DFT results

We ran M11 on Ga6Se5S (P3m1) (+0.8% uniaxial strain along [1-100]) and found that its theoretical VBM–CBM gap is 6.0 eV.

When MgBeZnSe3 (#156) (+1.2% shear strain between [1-100] and [0001]) is calculated with HSE06 hybrid DFT, the theoretical minimum direct band gap is 3.213 eV.

When FeSi-type RuGe (-0.5% uniaxial strain along [110]) is calculated with DFT (PBEsol), the min. optical phonon freq. at Γ (imag. as negative) is 117.6 cm⁻¹.

When Rb2TiCl4Br2 (I4/mmm) (+2.4% biaxial strain in the (001) plane, other dimensions held) is calculated with r2SCAN meta-GGA, the min. optical phonon freq. at Γ (imag. as negative) is 17.14 cm⁻¹.

When Ru3Ir (Pmm2) (on the lattice of Ru3Ni) is calculated with r2SCAN meta-GGA, the λe-ph is 0.382 and the electronic MFP λe (T = 300 K) is 9.879 nm.

We ran GFN1-xTB (tight binding) on B8 AlP (at 2 GPa) and found that its volume per atom is 17 Å^3/atom.

We ran PET-OMAD-S+D3(BJ) (machine-learned potential) on Mg2ZnCdSe4 (#8) (+3% biaxial strain in the (010) plane) and found that its volume per atom is 26 Å^3/atom.

When ordered Sn0.25Ge0.625Si0.125 (#160) is calculated with optB88-vdW, the density of states within about 0.2 eV of the Fermi energy is 0.134 states/eV per atom.

When ZrNi3B (#221) is calculated with HSE06 hybrid DFT, the min. optical phonon freq. at Γ (imag. as negative) is -74.23 cm⁻¹.

We ran HSE06 hybrid DFT on Sc2YN3 (#63) and found that its volume per atom is 12 Å^3/atom.

We ran r2SCAN meta-GGA on ordered Cd0.5Hg0.5O (#194) (remark: without LO-TO splitting) and found that its top zone-centre optical mode is 724 cm⁻¹.

We ran DFT (PBEsol) on CdSb2 (P-3m1) (remark: without LO-TO splitting) and found that its top zone-centre optical mode is 136 cm⁻¹.

When HfNi2Si2 (#139) (at 5 GPa) is calculated with PBEsol+DMFT, the maximum dynamically screened moment of a d shell in the paramagnetic state is 0.054 μ_B, the maximum equal-time d-shell moment is 0.959 μ_B and the quasiparticle mass enhancement is 1.130.

We ran DFT (PBEsol) on Mg5ZnO6 (P-3m1) and found that its min. optical phonon freq. at Γ (imag. as negative) is 102.4 cm⁻¹, its average lattice thermal conductivity at room temperature is 14.31 W/(m K), its κph(300 K) perpendicular to the c axis is 17.33 W/(m K), its c-axis κ_lat at room temperature is 8.269 W/(m K) and its average lattice thermal conductivity of the isotopically pure crystal at room temperature is 15.10 W/(m K).

We ran HSE06+D3(BJ) on W2ReS5Te (Cm) and found that its density of states within about 0.4 eV of the Fermi energy is 0.242 states/eV per atom.

When In3GaAs2Sb2 (C2/m) is calculated with DFT-LDA (remark: doubtful: it includes the strain energy of another functional's geometry), the formation energy from the elements is 0.0 eV per atom.

When Mo3Au2 (#139) is calculated with r2SCAN meta-GGA, the volume per atom is 16 Å^3/atom.

We ran rVV10 on NbOIBr2 (#5) (remark: doubtful: two programs disagree under rVV10) and found that its effective mass of electrons is 4.23 mₑ.

We ran DFT (PBEsol) on CoPd2Si6 (#164) (on the lattice of CoNi2Si6) and found that its density of states within about 0.2 eV of the Fermi energy is 0.144 states/eV per atom.

When BeCdGe2Bi4 (#82) is calculated with PET-OMat-S (machine-learned potential), the min. optical phonon freq. at Γ (imag. as negative) is 29.97 cm⁻¹.

When NbVB8 (#12) is calculated with RPA@r2SCAN, the E_mix (ref. VB4 and NbB4, both Immm) is 28.05 meV per atom.

When Al2Se2Te (#109) is calculated with DFT (PBEsol), the formation energy from the elements is -0.7 eV per atom.

We ran HISS+SOC on BeCdSn2As4 (I-4) and found that its theoretical minimum direct band gap is 0.949 eV.

When SrN2 (#139) is calculated with r2SCAN meta-GGA, the incompressibility is 78 GPa. As measured, it has a bulk modulus of 78 GPa (298 K, synchrotron powder XRD in a diamond-anvil cell).

When SrMoF6 (#12) is calculated with DFT (PBEsol), the density of states within about 0.2 eV of the Fermi energy is 0.891 states/eV per atom, the spin polarization near the Fermi level is 100 % and the maximum local spin moment is 1.643 μ_B.

When L12 Ni3Al is calculated with r2SCAN+rVV10, the volume per atom is 11 Å^3/atom.

When RbPbTlBr6 (P312) (-0.75% biaxial strain in the (11-20) plane) is calculated with PBEsol+D3 (remark: doubtful: it relaxed to a cell whose proportions differ from the given one's by over 8%), the ΔE vs. the undeformed cell is 0.024 meV per atom and the ⟨σ∥⟩ (tension positive) is -0.005 GPa.

When MgLa2SiO6 (#87) is calculated with DSH, the theoretical minimum direct band gap is 6.072 eV.

We ran r2SCAN meta-GGA on Pt2Si (I4/mmm) and found that its formation energy from the elements is -0.8 eV per atom. Measurements on it find a formation enthalpy of -213.4 kJ/mol.

We ran PET-OMAD-S (machine-learned potential) on AgBC4P3N (#160) and found that its volume per atom is 25 Å^3/atom.

When CuPtF6 (R-3) is calculated with DFT (PBEsol) (remark: without LO-TO splitting), the top zone-centre optical mode is 557 cm⁻¹.

When BaMnGa2Ge (#123) (-1.2% biaxial strain in the (100) plane) is calculated with HSE06 hybrid DFT, the theoretical VBM–CBM gap is 0.0 eV.